{"formula": "Ir2S3", "sg": "Pbcn", "xc": "r2SCAN+rVV10", "atomic volume [Å^3/atom]": 15.7}
{"formula": "MgCa2Si2O7", "sg": "P-421m", "xc": "DFT (PBE)", "atomic volume [Å^3/atom]": 13.1, "measured": "volume 12.81 Å³/atom (300 K, diffraction)"}
{"formula": "Cd4P2I3", "sg": "Pbca", "xc": "PBE+D3", "atomic volume [Å^3/atom]": 28.6, "measured": "volume 28.83 Å³/atom (diffraction)"}
{"formula": "fluorite-type LaH2", "sg": "Fm-3m", "xc": "r2SCAN+D4", "atomic volume [Å^3/atom]": 14.9, "measured": "volume 15.09 Å³/atom (diffraction)"}
{"formula": "Au", "xc": "PBE0", "atomic volume [Å^3/atom]": 17.6, "measured": "volume 16.96 Å³/atom (diffraction)"}
{"formula": "orthorhombic ZrCaO3", "xc": "PBE0", "atomic volume [Å^3/atom]": 12.8, "measured": "volume 12.87 Å³/atom (diffraction)"}
{"formula": "tetragonal Pt2Si", "xc": "PET-MAD (a learned potential that was trained on r2SCAN), at its own relaxed structure and not DFT's", "atomic volume [Å^3/atom]": 15.4, "measured": "volume 15.49 Å³/atom (diffraction)"}
{"formula": "TiBr4", "sg": "Pa-3", "xc": "DFT (PBE)", "atomic volume [Å^3/atom]": 48.7, "measured": "volume 35.67 Å³/atom (diffraction)"}